Simulation summary

SrPb4S5 in R-3m | HSE06 | calculated band gap 1.26 eV
orthorhombic AuInSe2 in Pccm, No. 49 | HSE06 | calculated band gap 1.83 eV
KBiPd2O4 in P4/mmm | HSE06 | calculated band gap 0.31 eV
monoclinic Ba2Ta4Se5S3 in Cm, No. 8 | HSE06 | calculated band gap 0.95 eV
trigonal ZnBe2N2 in P-3m1, No. 164 | HSE06 | calculated band gap 4.67 eV
rhombohedral La3YN4 in R-3m, No. 166 | r²SCAN | calculated band gap 0.45 eV
CrOCl in Pmmn | r2SCAN+U+rVV10 | calculated band gap 1.87 eV [measured: band gap = 3.2 eV]
cubic PrMgIrSn in F-43m, No. 216 | HSE06 (remark: 4f levels left out) | calculated band gap 0.79 eV
orthorhombic RbLiZrF6 in Cmcm, No. 63 | HSE06 | calculated band gap 8.92 eV
CuTaS2 in P63/mmc | r²SCAN | calculated band gap 0.81 eV
cubic Sr2Ge in Fm-3m, No. 225 | HSE06 | calculated band gap 0.74 eV
trigonal Mg6BiSb3 in P3m1, No. 156 | HSE06 | calculated band gap 0.52 eV [measured: Mg3Sb1.5Bi0.5 (alloy, trigonal La2O3-type, P-3m1): band gap = 0.28 eV (300 K, FTIR spectroscopy with Kramers-Kronig analysis)]
rhombohedral K3Au12Si4 in R3m, No. 160 | r²SCAN | calculated band gap 0.00 eV
monoclinic Li4MgSeO6 in C2, No. 5 | r2SCANh | calculated band gap 4.55 eV
orthorhombic KNiO2 in Pmmn, No. 59 | r2SCAN+rVV10 | calculated band gap 0.58 eV
tetragonal NdPtCuGe2 in P4/nmm, No. 129 | GGA-PBE (remark: 4f levels left out) | calculated band gap 0.00 eV
orthorhombic NaZrNSe in Pmmn, No. 59 | GW (G0W0 from r2SCAN) | calculated band gap 2.53 eV
hexagonal Zr6NiAl2 in P-62m, No. 189 | r²SCAN | calculated band gap 0.00 eV
trigonal Cu3PtTe2I3 in P-3m1, No. 164 | r2SCAN+rVV10 | calculated band gap 0.00 eV
cubic Cs2ThTeO6 in Fm-3m, No. 225 | r²SCAN | calculated band gap 3.35 eV
orthorhombic As2O3 in P2_12_12_1, No. 19 | r2SCAN+D4 | calculated band gap 3.92 eV [measured: As2O3 (phase not stated): band gap = 4.0 eV (approximate value)]
orthorhombic TeF4 in P2_12_12_1, No. 19 | HSE06 | calculated band gap 5.79 eV
B2 GdAu | GGA-PBE | calculated band gap 0.00 eV
trigonal CsRb2AuF4 in P-3m1, No. 164 | r²SCAN | calculated band gap 3.67 eV
orthorhombic Cu2GaTe3 in Imm2, No. 44 | r2SCAN+rVV10 | calculated band gap 0.00 eV
tetragonal Cs2PdSb2 in I4/m, No. 87 | HSE06 | calculated band gap 1.06 eV
triclinic CsVSe2 in P-1, No. 2 | HSE06 | calculated band gap 1.75 eV
orthorhombic CsFeZrTe3 in Cmcm, No. 63 | r²SCAN | calculated band gap 0.00 eV
IrSeI in C2/m | HSE06 | calculated band gap 1.65 eV
tetragonal SrCo2S2 in I4/mmm, No. 139 | r²SCAN | calculated band gap 0.00 eV
trigonal CaBe2Al2P4 in P-3m1, No. 164 | HSE06 | calculated band gap 0.65 eV
LiLuF4 in I41/a | PBE0 | calculated band gap 10.73 eV [measured: band gap = 11.0 eV (scheelite)]